Calculated properties

When Mg$_{2}$SiS$_{4}$ (No. 227) is calculated with OFR2, the volume is 18.4 Å³ per atom. Experimentally, GaN (P63mc) has a volume of 11.52 Å³/atom (diffraction). We ran GFN1-xTB (tight binding) on rock-salt GaN and found that its volume is 11.0 Å³ per atom. When rock-salt BaO is calculated with HSE06, the volume is 21.2 Å³ per atom. We ran vdW-DF2 on Hf$_{2}$PtSi$_{2}$ (No. 71) and found that its volume is 17.6 Å³ per atom. We ran HSE06 on ordered Cs$_{0.5}$Rb$_{1.5}$S (No. 115) and found that its volume is 40.9 Å³ per atom. We ran HISS on ordered Sn$_{0.5}$Ge$_{1.5}$C (No. 156) (at a pressure of 5 GPa) and found that its volume is 15.9 Å³ per atom. Measurements on In2Ge2O7 (C2/m) find a volume of 12.73 Å³/atom (300 K, diffraction). We ran vdW-DF on thortveitite-type In$_{2}$Ge$_{2}$O$_{7}$ and found that its volume is 14.2 Å³ per atom. When TaRu$_{3}$ (No. 194) is calculated with MACE-MPA-0 (machine-learned potential), the volume is 14.9 Å³ per atom. When Na$_{3}$Li$_{3}$TePo$_{2}$ (No. 44) (uniaxial strain ∥ [001]: +1.5%) is calculated with PBEsol, the volume is 29.1 Å³ per atom. We ran PBEsol on MgCd3S4 (P-43m) (-2.4% biaxial strain in the (001) plane) and found that its volume is 23.8 Å³ per atom. As measured, unstrained CsPbI3 (Pnma) has a volume of 44.51 Å³/atom (295 K, diffraction). We ran PBEsol on γ-CsPbI3 (Pnma) (-1.6% uniaxial strain along [100]) and found that its volume is 43.5 Å³ per atom. When NiFe$_{2}$ZnN (No. 123) is calculated with optB88-vdW, the volume is 10.8 Å³ per atom. When Pt$_{3}$Cu$_{2}$Ga (No. 10) is calculated with PBEsol, the volume is 13.6 Å³ per atom. When SrYAl$_{4}$ (No. 216) is calculated with PBEsol, the volume is 21.2 Å³ per atom. When Sn$_{2}$InN (No. 160) is calculated with HSE06, the volume is 21.0 Å³ per atom. We ran BEEF-vdW on InGaSb$_{2}$Se$_{2}$Te$_{4}$ (No. 6) and found that its volume is 31.4 Å³ per atom. When ZrPdSn (F-43m) is measured, the volume is 21.05 Å³/atom (diffraction). We ran LAK on ZrPdSn (No. 186) and found that its volume is 21.2 Å³ per atom. We ran LDA on Hg$_{5}$S$_{2}$Se$_{2}$Te (No. 44) and found that its volume is 27.8 Å³ per atom. When LaRhP (No. 109) is calculated with PBEsol, the volume is 19.9 Å³ per atom. We ran GAM on V$_{3}$Mo$_{2}$ (No. 69) and found that its volume is 14.3 Å³ per atom. When YNi$_{3}$Cu$_{2}$ (No. 191) is calculated with r2SCAN, the volume is 13.6 Å³ per atom. When InAl$_{2}$P$_{2}$Sb (No. 156) is calculated with PBEsol, the volume is 24.5 Å³ per atom. We ran optB88-vdW on Zr$_{5}$Te (No. 65) (at a pressure of 8 GPa) and found that its volume is 20.9 Å³ per atom. We ran PBEsol on NiCo$_{5}$ (No. 10) and found that its volume is 10.4 Å³ per atom.